rhombohedral tungsten(IV) sulfide, P = 0.5 GPa by optB88-vdW (remark: without LO-TO splitting) → highest zone-center phonon frequency 421 cm⁻¹ [expt.: WS2 (P63/mmc): highest zone-centre phonon = 438 cm⁻¹ (at 300 K, by infrared reflectance, on a pressed pellet)]
PdRuGe in P4/nmm by DFT (r2SCAN) → density of states within about 0.2 eV of the Fermi level 1.175 states/eV per atom
ZrHf₂C₃ in I4/mmm by DFT (r2SCAN) → density of states within about 0.2 eV of the Fermi level 0.116 states/eV per atom
nickel hexathiohypodiphosphate, sheet by optB88-vdW (remark: doubtful) → density of states within about 0.2 eV of the Fermi level 0.723 states/eV per atom
VSn2S3Se3 in P3m1 by DFT-PBE (remark: doubtful: it includes the strain energy of another functional's geometry) → formation energy -0.39 eV per atom
CrAsSe₄, sheet, -3% equibiaxial in-plane strain by DFT-PBEsol → net magnetic moment 0.33 μB per atom
Hf₂CaSrO₆ in Fm-3m by DFT (r2SCAN) → mean electron effective mass 0.50 electron masses
RuZrSr₂O₆ in I4/m, P = 4.5 GPa by DFT-PBEsol → net magnetic moment 0.20 μB per atom
SnZrSr₂O₆ in I4/m by DFT (LDA) (remark: doubtful) → hole mass (harmonic mean over directions) 2.348 m_e
Al₇InN₈ in Cmmm by HSE06@PBE → computed band gap 5.11 eV
RuMoV₂ in Fm-3m by SCAN (remark: doubtful) → mean Fermi velocity 3.121 10⁵ m/s
Mo₂W in Fmmm, ε_biax = -0.75% in the (001) plane by PW91 → density of states within about 0.2 eV of the Fermi level 0.553 states/eV per atom, mean Fermi velocity 7.638 10⁵ m/s
SnCuO2, sheet, +1.6% uniaxial strain along a shortest lattice vector by DFT-PBEsol (remark: doubtful) → work function 5.18 eV
Ti₂LaKO₆ in P4/mmm, ε_biax = -2.4% in the (001) plane by DFT-PBEsol → computed smallest direct gap 2.083 eV
Cu₂MnBa₂O₅ in Cmmm by PBE+U → largest spin moment on one atom 4.410 μB
YAl4N5 in R-3m, -1% biaxial strain in the (10-10) plane by rev-vdW-DF2 → computed band gap 0.34 eV
geikielite (magnesium titanium trioxide), fixed MgGeO₃ cell by PET-MAD-S 1.6 (machine-learned potential) → shear modulus (Hill average) 101.3 GPa, Young's modulus (Hill average) 263.1 GPa, elastic constant C11 377.7 GPa, elastic constant C12 181.6 GPa, elastic constant C13 130.3 GPa, elastic constant C33 328.9 GPa
Zn₄CuMgO₆ in P3m1 by MACE-MPA-0 (machine-learned potential) → lowest optical phonon at the zone centre (negative if imaginary) 43.47 cm⁻¹
CdHgZn2S4 in Cm, -1% biaxial strain in the (100) plane by DFT-PBE → hole mass (harmonic mean over directions) 0.294 m_e
Ge₂ZrTiO₆ in Amm2 by DFT-PBE → formation energy -2.24 eV per atom
CuPt-ordered AlGaAs₂ in R3m, P = 1.5 GPa by DFT (LDA) → lowest optical phonon at the zone centre (negative if imaginary) 63.09 cm⁻¹
rutile ZnF2 in P42/mnm by DFT-PBE (remark: doubtful) → hole mass (harmonic mean over directions) 3.414 m_e
HgCdS₂ in P-4m2 by DFT-PBE → formation energy -0.38 eV per atom
cubic perovskite BaRuO3 in Pm-3m by r2SCAN+rVV10 → volume 13.0 Å³ per atom [expt.: BaRuO3 (R-3m): volume = 13.78 Å³/atom (diffraction)]
CaGeF₄ in P4/nmm by DFT (LDA) → mean electron effective mass 0.78 electron masses
MoWN₂ in Cc, (001) biaxial strain, ε_∥ = -3%, ε_⊥ = 0 by DFT-PBEsol → density of states within about 0.4 eV of the Fermi level 0.408 states/eV per atom, energy relative to the unstrained cell 49.65 meV/atom, mean in-plane stress, positive in tension -27.75 GPa
ScB₂N₃ in P6₃/mcm, fixed AlB₂N₃ cell by rev-vdW-DF2 → computed smallest direct gap 0.725 eV
In₇Pt₃ in Im-3m by revTPSS (remark: doubtful) → density of states within about 0.4 eV of the Fermi level 0.280 states/eV per atom
InTiP₂ in P4/mmm by rVV10 → lowest optical phonon at the zone centre (negative if imaginary) -91.77 cm⁻¹
CuSb2GaTe5 in P3m1, +1.2% biaxial strain in the (0001) plane by PBE+D3(BJ) → density of states within about 0.2 eV of the Fermi level 0.300 states/eV per atom, mean in-plane stress, positive in tension 0.860 GPa
anatase hafnium(IV) oxide by DFT (LDA) → density 8.632 g/cm³, mean distance to the nearest neighbour 2.034 Å, lattice constant a 3.946 Å, lattice constant c 10.40 Å, shortest distance from Hf to another atom 2.034 Å [expt.: HfO2 (phase not stated): density = 10.108 g/cm³ (X-ray diffraction)]
ZrTiTa2Si2 in Amm2, at 12 GPa by DFT-PBE → density of states within about 0.2 eV of the Fermi level 0.801 states/eV per atom